{"formula": "β-Mg₂Si", "case": "(111) biaxial strain, ε = +2%", "xc": "PBEsol+D3(BJ)", "remark": "doubtful: the gap is so narrow that the bands may be crossed or inverted", "calculated bandgap [eV]": 0.05, "measured": "unstrained Mg2Si (antifluorite, Fm-3m): band gap 0.77 eV (0 K)"}
{"formula": "CoO₂Pd delafossite", "case": "(10-10) biaxial strain, ε = +1.6%", "xc": "DFT-HSE06", "calculated bandgap [eV]": 0.00, "measured": "unstrained CoO2Pd (R-3m): band gap 0 eV (a metal, no gap)"}
{"formula": "trigonal N₃RuTiZr", "sg": "P312, #149", "xc": "DFT-HSE06", "calculated bandgap [eV]": 0.00}
{"formula": "hexagonal InS₂Sc", "sg": "P6₃/mmc, #194", "xc": "HSE03", "calculated bandgap [eV]": 0.80}
{"formula": "β-CSi", "case": "+1.5% shear, axes [110] and [001]", "xc": "DFT-HSE06", "calculated bandgap [eV]": 2.17, "measured": "unstrained CSi (β, sphalerite, F-43m): band gap 2.3 eV (298 K)"}
{"formula": "orthorhombic As₂Ga₂InP", "sg": "Imm2, #44", "xc": "HSE12", "calculated bandgap [eV]": 1.43}
{"formula": "trigonal BiF₆HgLi", "sg": "P3, #143", "case": "-0.5% [0001] uniaxial strain", "xc": "DFT-PBEsol", "calculated bandgap [eV]": 3.06}
{"formula": "monoclinic Mg₂PbS₂Se₂Sn", "sg": "Cm, #8", "case": "+1% [001] uniaxial strain", "xc": "DFT-PBEsol", "calculated bandgap [eV]": 0.83}
{"formula": "trigonal ordered Hf₀.₅Zr₀.₅S₂", "sg": "P-3m1, #164", "case": "(0001) biaxial strain, ε = +0.75%", "xc": "HSE06+D3(BJ)", "calculated bandgap [eV]": 1.72}
{"formula": "trigonal AuGeSb", "sg": "P3m1, #156", "xc": "DFT-HSE06", "calculated bandgap [eV]": 0.00}
{"formula": "tetragonal Ba₂FInO₃", "sg": "P4/nmm, #129", "case": "(001) biaxial strain, ε = -1%", "xc": "evGW@r2SCAN", "calculated bandgap [eV]": 4.23, "measured": "unstrained Ba2FInO3 (P4/nmm): band gap 4.28 eV (powder, diffuse reflectance)"}
{"formula": "Mo2SSe2Te", "sg": "R3m", "case": "-2.4% biaxial strain in the (0001) plane", "xc": "r2SCAN+D3(BJ)", "calculated bandgap [eV]": 0.94}
{"formula": "orthorhombic BGa₅Sb₆", "sg": "Pmm2, #25", "xc": "WC", "calculated bandgap [eV]": 0.00}
{"formula": "orthorhombic Al₂As₂InSb", "sg": "Imm2, #44", "xc": "DFT-PBEsol", "calculated bandgap [eV]": 0.44}
{"formula": "γ-GeMg₂O₄", "case": "uniaxial strain ∥ [001]: +3%, transverse dimensions constant", "xc": "DFT-HSE06", "calculated bandgap [eV]": 5.01, "measured": "GeMg2O4 (spinel, Fd-3m): optical gap 5.1 eV (film, spectroscopic ellipsometry)"}
{"formula": "Mg2SeTe", "sg": "I-42d", "case": "at 1.5 GPa", "xc": "DD-RSH-CAM", "calculated bandgap [eV]": 3.80}
{"formula": "hexagonal Ag₂Al₃Sc", "sg": "P6/mmm, #191", "xc": "DFT (LDA)", "calculated bandgap [eV]": 0.00}
{"formula": "trigonal BaBi₂Sr₂", "sg": "P-3m1, #164", "xc": "B1WC", "calculated bandgap [eV]": 1.06}
{"formula": "triclinic AlCdGaSTe₃", "sg": "P1, #1", "xc": "DFT-r2SCAN", "calculated bandgap [eV]": 2.07}
{"formula": "trigonal Cd₃Mg₃Se₅Te", "sg": "P3m1, #156", "xc": "optB88-vdW", "calculated bandgap [eV]": 0.81}
{"formula": "cubic C", "sg": "Fd-3m, #227", "case": "+3% biaxial strain parallel to (110), zero out-of-plane strain", "xc": "DFT-HSE06", "calculated bandgap [eV]": 5.01, "measured": "unstrained C (diamond, Fd-3m): band gap 5.33 eV (298 K)"}
{"formula": "Sn2As2Te5", "sg": "P-3m1", "case": "-1% biaxial strain in the (0001) plane", "xc": "DFT-HSE06", "calculated bandgap [eV]": 0.30}
{"formula": "triclinic Al₄BrClI₂Te₄", "sg": "P1, #1", "xc": "SG4", "calculated bandgap [eV]": 1.76}
{"formula": "orthorhombic IrPb", "sg": "Cmcm, #63", "xc": "BEEF-vdW", "calculated bandgap [eV]": 0.00}